Computed values

r²SCAN gives La$_3$Ta$_2$N$_6$ in No. 139 a bulk modulus of 172 GPa. r²SCAN gives La$_4$GaTe$_3$ in No. 13 a bulk modulus of 53 GPa. r²SCAN gives SrAl$_2$As$_2$O$_7$ in No. 155 a bulk modulus of 72 GPa. r²SCAN gives AgAuSe in No. 12 a bulk modulus of 32 GPa. r²SCAN predicts that ZrGeSi in No. 63 has a bulk modulus of 124 GPa. r²SCAN predicts that Sc4GeSe3 in I4/mmm has a bulk modulus of 85 GPa. r2SCAN+rVV10 gives PSe$_2$ in No. 4 a bulk modulus of 15 GPa. r2SCAN+rVV10 gives Ba$_3$HgTl in No. 63 a bulk modulus of 18 GPa. r²SCAN predicts that Hf$_3$ZrO$_8$ in No. 1 has a bulk modulus of 218 GPa. r²SCAN gives AuCd$_3$ in No. 221 a bulk modulus of 80 GPa. r²SCAN predicts that orthopyroxene LiScGe$_2$O$_6$ has a bulk modulus of 90 GPa. Experimentally, LiScGe2O6 (P21/c) has a bulk modulus of 85.6 GPa (single crystal, single-crystal X-ray diffraction in a diamond-anvil cell). r²SCAN predicts that Hf$_2$RuAl$_3$ in No. 194 has a bulk modulus of 155 GPa. r2SCAN+rVV10 predicts that Ca4LaTe5 in I4/mmm has a bulk modulus of 45 GPa. r²SCAN gives Ca$_2$Mg$_2$As$_2$O in No. 139 a bulk modulus of 71 GPa. r²SCAN gives Ti$_3$GaC$_4$ in No. 221 a bulk modulus of 238 GPa. r²SCAN gives beta′-NbRu a bulk modulus of 249 GPa. r²SCAN predicts that SrZnIn$_2$Sn in No. 107 has a bulk modulus of 46 GPa. GGA-PBEsol predicts that Cr$_3$AlC$_2$ MAX phase has a bulk modulus of 215 GPa. r2SCAN+rVV10 predicts that bcc antimony has a bulk modulus of 67 GPa. Experimentally, Sb (R-3m) has a bulk modulus of 38.3 GPa (298 K). r²SCAN gives HgLiPO4 in P-42_1m, tetragonal a bulk modulus of 87 GPa. r²SCAN gives NdCdGa in P-62m a bulk modulus of 68 GPa. r2SCAN+rVV10 gives RbSr$_2$BiO$_5$ in No. 71 a bulk modulus of 91 GPa. r2SCAN+rVV10 gives Mg(ClO$_4$)$_2$ (magnesium perchlorate) in No. 14 a bulk modulus of 38 GPa. r²SCAN predicts that CeRuC2 in Amm2 has a bulk modulus of 155 GPa.